Formula  Symmetry  Case  Functional  Cell volume per atom [Å³ per atom]  lab value
MnP-type IrSi  Pnma  -  DFT (PBEsol)  14.0  volume = 13.99 Å³/atom (diffraction)
hexagonal MoTi2NbS8  P-6m2  -  DFT-LDA  17.6  -
D022 Al3Mo  -  -  PET-MAD-S 1.6 (machine-learned potential)  14.8  Al3Mo (Cm): volume = 15.11 Å³/atom (diffraction)
hexagonal WNbTa2C4  P-6m2  -2% isotropic strain within the (0001) plane  r2SCAN meta-GGA  10.9  -